Simulation summary

| Compound | Space group | System | Theory | Volume [Å³/atom] | experiment |
|---|---|---|---|---|---|
| Al6CuPt2 | P-3m1, #164 | at a pressure of 2 GPa | MACE-MPA-0 (machine-learned potential) | 16.7 | - |
| hexagonal TiBaO3 | - | [1-100] axis strained uniaxially by +1% | GGA-PBE | 13.5 | unstrained TiBaO3 (P63/mmc): volume = 13.21 Å³/atom (296 K, diffraction) |
| TaNbO4 | Cmmm | at 8 GPa | LDA | 11.3 | - |
| FeNi | C2/m, #12 | (001) biaxial strain, ε = +1.5% | SevenNet-l3i5 (machine-learned potential) | 11.5 | unstrained FeNi (P4/mmm): volume = 11.49 Å³/atom (diffraction) |
| GeYSbS4 | I-4m2, #119 | - | GGA-PBE | 23.5 | - |
| InAl3P2As2 | Pmm2 | at 1.5 GPa | GFN1-xTB (tight binding) | 22.2 | - |
| ordered InAs0.5Sb0.5 | Cm, #8 | - | PET-OMat-S (machine-learned potential) | 33.1 | - |
| GeSi2O6 | C2 | - | GGA-PBEsol | 13.0 | - |